[r²SCAN] Ti3SnO (Cmcm, No. 63): volume per atom = 14.8 Å3/atom
[DD-r2SCANH with spin-orbit coupling] Bi2(SeO3)3 (P2_1/c, No. 14): smallest vertical gap relative to the band gap Eg, both from DD-r2SCANH = 0.02 eV
[r2SCAN+rVV10] RbAgHfSe3 (P2_1/m, No. 11), (10-1)-oriented surface: E_surf = 0.39 J m⁻²
[r2SCAN+rVV10] CdAlSbSe (R3m): K0 = 55 GPa
[phonons alone in r2SCAN, at 300 K] Zn3GaO4 (I-42m, No. 121): electronic mean free path ℓ at T = 300 K from r²SCAN, with any spin–orbit coupling correction included = 14.9 nm, electron-phonon resistivity ρe-ph at T = 300 K = 18.56 uOhm cm
[r2SCAN+rVV10] Sr8Bi5I (I-4, No. 82), (110)-oriented surface: semilocal ionisation potential IP = E_vac − EV = 3.61 eV, electron affinity (semilocal DFT) = 2.47 eV
[HSE06] Ag3Hg2In3Te8 (P-4): calculated bandgap energy = 0.69 eV
[a calculation of effective masses (r2SCAN on HSE06's structure, without spin-orbit coupling)] Cu3TaTe2Se2 (Cmm2): effective electron mass mn* in the direction of lowest mass = 0.75 m_e, electron effective mass in the heaviest direction = 1.66 m_e, conduction-band density of states effective mass = 1.47 m_e, splitting between the lowest and next conduction bands at the conduction band minimum = 0.68 eV, smallest splitting between the lowest and next conduction bands near the conduction band minimum = 0.45 eV, splitting between the spin-up and spin-down conduction band minima = 0.00 eV
[rev-vdW-DF2] InAsTe3 (R3m, No. 160): net magnetic moment μ = 0.00 μB per atom
[r²SCAN] Li4Sm3Ge4 (Immm, No. 71): E_form = -0.76 eV/atom
[r²SCAN] TiTa4W3 (P4/mmm, No. 123): E_form = -0.03 eV/atom
[r²SCAN] Gd3GaO (Pm-3m, No. 221), (211)-oriented surface: E_surf = 1.14 J m⁻²
[r2SCAN+rVV10] ZnBeO2 (Pna2_1, No. 33): net magnetic moment μ = 0.00 μB per atom
[r2SCAN+rVV10] alpha-NaVO3: calculated bandgap energy = 3.59 eV [experimental value: band gap = 3.1 eV (powder, 295 K, diffuse reflectance)]
[r2SCAN+DMFT at 600 K with a fixed double counting] Fe2MnGa (P4/mmm, No. 123): change in resistivity ρ on lowering the assumed scattering rate from Γ to Γ/10 = 4 %, paramagnetic-state power factor at 600 K from dynamical mean-field theory = 0.0 μW/(cm K²), paramagnetic DMFT electronic thermal conductivity at 600 K = 11.1 W/(m K)
[G0W0 from r2SCAN] Mg2AsN3 (Cmc2_1, No. 36): onset energy of fast electron-initiated impact ionization (G0W0) = 10.03 eV, calculated G0W0 band gap used for the impact ionization rates = 4.73 eV, hole energy at the onset of rapid impact ionization from G₀W₀ = 7.8 eV, G_0W_0 lifetime τe at E − E_CBM = 15 eV = 1.32 fs
[r²SCAN] Sr2RhC2 (P-3m1, No. 164): K0 = 68 GPa
[r2SCAN+rVV10] CdInSbS (R3m): calculated bandgap energy = 0.00 eV
[r2SCAN+rVV10] ScVTe2O8 (P21/c): net magnetic moment μ = 0.00 μB per atom
[r²SCAN] LiTiPd6 (P4/mmm, No. 123): E_form = -0.47 eV/atom
[HSE06] α-Li3BN2: calculated bandgap energy = 4.65 eV
[G0W0 from HSE06] Sr2La2Cr3MoO12 (C2/m), start: HSE06: HSE06+G0W0 band gap = 1.77 eV, smallest same-spin direct gap from G0W0 on top of HSE06 = 1.85 eV, CBM exchange splitting (G0W0, HSE06 starting point) = 0.70 eV, VBM spin splitting (G0W0, HSE06 starting point) = 0.85 eV
[r²SCAN] Sc8CN3 (R-3m, No. 166), (0001)-oriented surface: E_surf = 1.44 J m⁻²
[r²SCAN] Rb2Ce2S5 (Cmce, No. 64): absorption length at 30.4 nm (TDDFT) = 51.0 nm, absorption length at 58.4 nm (TDDFT) = 10.6 nm, TD-DFT reflectivity R at λ = 30.4 nm = 0.72 %, TD-DFT reflectivity R at λ = 58.4 nm = 6.9 %